At the hybrid DFT (HSE06) level, tetragonal CrMo2O6 (space group P42/mnm, no. 136) shows a volume of 10.5 Å³/atom.

According to DFT (r2SCAN), tetragonal MgCo2Be8Si (space group I-42d, no. 122) has a volume of 8.8 Å³/atom.

At the DFT (r2SCAN) level, GeIrO3 (space group P-31m) shows a volume of 13.3 Å³/atom.

At the hybrid DFT (HSE06) level, monoclinic SrMnFe3O7 (space group C2, no. 5) shows a volume of 12.8 Å³/atom.

At the r²SCAN+U level, hexagonal La2MgNiO5 (space group P-6m2, no. 187) shows a volume of 16.5 Å³/atom.

At the r²SCAN+rVV10 level, monoclinic CSe2 (space group C2/m, no. 12) (spin-unpolarized) shows a volume of 21.7 Å³/atom.

At the DFT (r2SCAN) level, hexagonal ThB2 (space group P6/mmm, no. 191) shows a volume of 13.6 Å³/atom.

At the DFT (r2SCAN) level, Sr4ZnO5 (space group P-3m1) shows a volume of 17.6 Å³/atom.

According to revTPSS, B20 CoSi (space group P213) has a volume of 10.5 Å³/atom.

At the r²SCAN+rVV10 level, orthorhombic MnRu2Se5 (space group Pmn21, no. 31) shows a volume of 18.5 Å³/atom.

According to DFT (r2SCAN), CsClO4 (space group I-4) has a volume of 19.1 Å³/atom. Measurements on CsClO4 (F-43m) find a volume of 21.01 Å³/atom (diffraction).

According to DFT (r2SCAN), Cu2ScO2F (space group Pnna) (no spin) has a volume of 12.6 Å³/atom.

According to r²SCAN+U, rhombohedral Mn2Fe2OsF15 (space group R-3c, no. 167) has a volume of 13.4 Å³/atom.

At the hybrid DFT (HSE06) level, tetragonal La2AcMnPO3Se (space group P4/nmm, no. 129) shows a volume of 20.3 Å³/atom.

At the r²SCAN+rVV10 level, monoclinic Pb2TiO5 (space group Pc, no. 7) shows a volume of 13.2 Å³/atom.

At the DFT (r2SCAN) level, monoclinic Mg3B6C8 (space group P21, no. 4) shows a volume of 9.6 Å³/atom.